First-principles data

According to GGA-PBEsol, C54 titanium disilicide (Fddd) (+0.75% uniaxial strain parallel to [010]) has an electron-phonon coupling constant λ of 0.278 and an electrons' mean free path at 300 K of 12.07 nm.
As measured, unstrained PdTe2 (P-3m1) has an electron–phonon coupling constant of 0.59 (polycrystal, by McMillan's formula, McMillan formula with mu* = 0.13). At the GGA-PBEsol level, trigonal palladium ditelluride (P3̄m1) (-4.5% uniaxial strain parallel to [112̄0]) shows an electron-phonon coupling constant λ of 0.488 and an electrons' mean free path at 300 K of 8.232 nm.
According to GGA-PBEsol, CsCl-type GaRu has an electron-phonon coupling constant λ of 0.568 and an electrons' mean free path at 300 K of 5.584 nm.
At the GGA-PBEsol level, O1-lithium titanium disulfide ((112̄0)-plane biaxial strain: +1.6%, cell clamped out of plane) shows an electron-phonon coupling constant λ of 0.752 and an electrons' mean free path at 300 K of 1.770 nm.
According to r²SCAN, cubic zirconium trialuminide (Pm3̄m) (same cell size and shape as ZrIr₃) (remark: doubtful) has an electron-phonon coupling constant λ of 0.312.
According to r²SCAN, L12 Ir₃Zr has an electron-phonon coupling constant λ of 0.320 and an electrons' mean free path at 300 K of 11.21 nm.
At the GGA-PBEsol level, purple plague (AuAl2) (Fm-3m) (at 2.5 GPa) shows an electron-phonon coupling constant λ of 0.323 and an electrons' mean free path at 300 K of 19.15 nm.
According to GGA-PBEsol, B2 CuSc has an electron-phonon coupling constant λ of 0.423 and an electrons' mean free path at 300 K of 4.605 nm.
According to GGA-PBEsol, 3R-calcium disilicide (+2.4% uniaxial strain parallel to [11̄00]) has an electron-phonon coupling constant λ of 0.166 and an electrons' mean free path at 300 K of 13.92 nm.
According to GGA-PBEsol, trigonal TiHf₂C₃ (P3̄m1) (remark: doubtful: the k-mesh, or the interpolation on it, may be too coarse) has an electron-phonon coupling constant λ of 0.212.
Experimentally, unstrained MoC (phase not stated) has an electron–phonon coupling constant of 0.67. At the GGA-PBEsol level, γ-molybdenum monocarbide (under uniaxial strain of +1.5% in the [112̄0] direction, other dimensions fixed) shows an electron-phonon coupling constant λ of 0.178 and an electrons' mean free path at 300 K of 22.03 nm.
At the r²SCAN level, CsCl-type AgLi shows an electron-phonon coupling constant λ of 0.410 and an electrons' mean free path at 300 K of 14.20 nm.
At the GGA-PBEsol level, orthorhombic TaWSi (Ima2) (same cell size and shape as HfTaSi) shows an electron-phonon coupling constant λ of 0.966 and an electrons' mean free path at 300 K of 1.847 nm.
According to r²SCAN, fcc calcium (Fm3̄m) has an electron-phonon coupling constant λ of 0.125 and an electrons' mean free path at 300 K of 24.55 nm.
In experiments on Au (Fm-3m) at ambient pressure, the electron–phonon coupling constant is 0.13 (femtosecond pump-probe reflectivity). At the GGA-PBEsol level, gold (at p = 8 GPa) shows an electron-phonon coupling constant λ of 0.139 and an electrons' mean free path at 300 K of 43.73 nm.
According to GGA-PBEsol, B27-titanium monoboride has an electron-phonon coupling constant λ of 0.271 and an electrons' mean free path at 300 K of 7.331 nm.